DFT (r2SCAN) run on Au2 Hf1 Pt1 [P4/mmm] (remark: without LO-TO splitting) finished: highest phonon wavenumber at q = 0 (without LO–TO splitting) = 135 cm-1
DFT (r2SCAN) run on Os3 P2 Ti2 [R3m] finished: lowest zone-center optical phonon frequency (negative if imaginary) = 104.2 cm-1
DFT (PBEsol) run on F4 H2 K1 Tl1 [I422] (remark: without LO-TO splitting) finished: highest phonon wavenumber at q = 0 (without LO–TO splitting) = 1524 cm-1
HSE06+BSE run on Al1 B4 N5 [Imm2] finished: refractive index at 589 nm including excitonic effects = 2.155
DFT (PBEsol) run on calcite-type GaBO3 [R-3c], +0.8% uniaxial strain along [0001] finished: strain energy = 0.316 meV/atom, uniaxial stress σ (positive in tension) = 1.835 GPa
hybrid DFT (HSE06) run on Be1 Pb3 S4 [C2/m] finished: CBM effective mass = 0.26 m_0
DFT (r2SCAN) run on Be1 Cd1 Se1 Te3 Zn2 [Pm] finished: average distance d_avg from Zn to the 4 nearest atoms = 2.601 angstrom, average distance d_avg from Cd to the 4 nearest atoms = 2.733 angstrom
DFT (PBEsol) run on Ge [Cmcm] finished: cell volume per atom = 18.9 Å^3/atom; vs expt.: Ge (Fd-3m): volume = 22.64 Å³/atom (298 K, diffraction)
AM05 run on Fe1 S1 [P63/mmc] finished: theoretical E_g = 0.00 eV; vs expt.: Fe1 S1 (P-62c): band gap = 0.1 eV (p-type)
DFT (r2SCAN) run on InTe [Fm-3m], -2% uniaxial strain along [111] (remark: without LO-TO splitting) finished: highest phonon wavenumber at q = 0 (without LO–TO splitting) = 85 cm-1
DFT (r2SCAN) run on Rb2PdS2 [Immm], +1% uniaxial strain along [100] finished: static dielectric constant = 8.5
r2SCAN+SOC run on Nb2WAl3 [R-3m] finished: cell volume per atom = 16.2 Å^3/atom
DFT (PBEsol) run on Al1 Ga1 P2 [P3m1], +1.2% shear strain between [1-100] and [0001] finished: strain energy = 0.350 meV/atom, shearing stress (τ) = 0.464 GPa
DFT (LDA) run on N4 Sn3 [Pnma] (remark: doubtful: it includes the strain energy of another functional's geometry) finished: formation energy = -0.01 eV per atom
BEEF-vdW run on Zr3GeO8 [Pmmm] finished: isotropic aggregate V_S = 4.152 km/s, Debye temperature (elastic) = 595.2 K
DFT (r2SCAN) run on BaCaGa4O8 [Imm2] finished: lowest zone-center optical phonon frequency (negative if imaginary) = 81.18 cm-1, mean electronic dielectric constant ε_∞ = 3.317, n_avg (long-wavelength limit, mean over directions) = 1.821
DFT (PBEsol) run on Fr1 O2 Sc1 [P63/mmc] finished: Debye temperature (elastic) = 338.3 K
BEEF-vdW run on ZrRuNiZn [F-43m] finished: theoretical E_g = 0.00 eV
DFT (r2SCAN) run on Al1 F6 Ta1 [Fm-3m] finished: formation energy = -2.92 eV per atom
DD-r2SCANH run on Al1 Be1 Se4 Tl1 [I-4] finished: theoretical E_g = 1.85 eV
BEEF-vdW run on Bi1 Ge1 O5 Sb1 [Cm], +2.4% uniaxial strain along [001] finished: theoretical smallest direct gap = 2.233 eV
DFT (r2SCAN) run on Heusler TiCu2In finished: cell volume per atom = 14.9 Å^3/atom; vs expt.: volume = 15.05 Å³/atom (diffraction)
OFR2 run on As1 O6 Sb1 Sr1 [P312] (remark: doubtful) finished: hole effective mass (harmonic mean over directions) = 4.274 m_0
HSEsol+SOC run on tetragonal LiYO2 finished: theoretical smallest direct gap = 5.900 eV, hole effective mass (harmonic mean over directions) = 0.885 m_0